Formula & Symmetry & System & Method & Result & measured \\
\hline
monoclinic Sr$_2$Ag(PO$_4$)$_2$ & C2/m & temp. 300 K & r2SCAN meta-GGA & lattice contribution to the thermal conductivity 2.2 W/m-K; lattice thermal conductivity without isotope scattering 2.2 W/m-K; κ$_{ph}$ with boundary scattering for 100 nm grains 1.8 W/m-K; thermal diffusivity of the lattice 1.1 mm²/s; heat capacity at constant volume (C$_v$) 1.97 MJ/(m³ K); anharmonic phonon linewidth as a percentage of phonon frequency (weighted by heat capacity) 3.2 & - \\
LiNbO3-type LiOsO3 & R3c & at 600 K & r2SCAN meta-GGA & κ$_L$,a 7.0 W/m-K; κ$_L$ along b 7.0 W/m-K; κ$_L$,c 9.6 W/m-K & - \\
BiAlCo$_{2}$Nb$_{2}$ & I-42d & at 600 K & r2SCAN meta-GGA & κ$_L$,a 6.2 W/m-K; κ$_L$ along b 6.2 W/m-K; κ$_L$,c 4.7 W/m-K & - \\
monoclinic CrWO$_3$ & P2$_1$/c & temp. 600 K & r2SCAN+U & κ$_L$,a 5.0 W/m-K; κ$_L$ along b 4.9 W/m-K; κ$_L$,c 4.3 W/m-K & - \\
ThP2S6 & P42/m & at 600 K & r2SCAN+rVV10 & κ$_L$,a 0.86 W/m-K; κ$_L$ along b 0.86 W/m-K; κ$_L$,c 1.2 W/m-K & - \\
monoclinic Sr$_2$TmRuO$_6$ & P2$_1$/c & temp. 300 K & r2SCAN meta-GGA & κ$_L$,a 3.2 W/m-K; κ$_L$ along b 3.3 W/m-K; κ$_L$,c 3.4 W/m-K & - \\
ZnPtF6 & P-31c & at 300 K & r2SCAN meta-GGA & κ$_L$,a 4.6 W/m-K; κ$_L$ along b 4.6 W/m-K; κ$_L$,c 6.7 W/m-K & - \\
monoclinic FeSbO$_2$F$_2$ & C2/c & temp. 600 K & r2SCAN+U & κ$_L$,a 4.0 W/m-K; κ$_L$ along b 2.4 W/m-K; κ$_L$,c 3.4 W/m-K & - \\
double perovskite Ca$_2$ScSbO$_6$ & - & temp. 600 K & r2SCAN meta-GGA & lattice contribution to the thermal conductivity 3.6 W/m-K; lattice thermal conductivity without isotope scattering 3.6 W/m-K; κ$_{ph}$ with boundary scattering for 100 nm grains 3.0 W/m-K; thermal diffusivity of the lattice 1.1 mm²/s; heat capacity at constant volume (C$_v$) 3.17 MJ/(m³ K); anharmonic phonon linewidth as a percentage of phonon frequency (weighted by heat capacity) 4.3 & - \\
orthorhombic W$_2$O$_3$(PO$_4$)$_2$ & Pnma & temp. 600 K & r2SCAN meta-GGA & κ$_L$,a 1.2 W/m-K; κ$_L$ along b 2.7 W/m-K; κ$_L$,c 1.4 W/m-K & - \\
cubic Cu$_6$TaNbSe$_8$ & F-43m & temp. 600 K & r2SCAN meta-GGA & lattice contribution to the thermal conductivity 2.6 W/m-K; lattice thermal conductivity without isotope scattering 2.7 W/m-K; κ$_{ph}$ with boundary scattering for 100 nm grains 1.5 W/m-K; thermal diffusivity of the lattice 1.5 mm²/s; heat capacity at constant volume (C$_v$) 1.80 MJ/(m³ K); anharmonic phonon linewidth as a percentage of phonon frequency (weighted by heat capacity) 5.6 & - \\
VO2 & P-1 & at 300 K & r2SCAN+U & lattice contribution to the thermal conductivity 4.2 W/m-K; lattice thermal conductivity without isotope scattering 4.2 W/m-K; κ$_{ph}$ with boundary scattering for 100 nm grains 3.4 W/m-K; thermal diffusivity of the lattice 1.6 mm²/s; heat capacity at constant volume (C$_v$) 2.71 MJ/(m³ K); anharmonic phonon linewidth as a percentage of phonon frequency (weighted by heat capacity) 3.2 & VO2 (P21/c): thermal conductivity = 3.5 W/(m K) (polycrystal, 99% dense, 295 K, laser flash) \\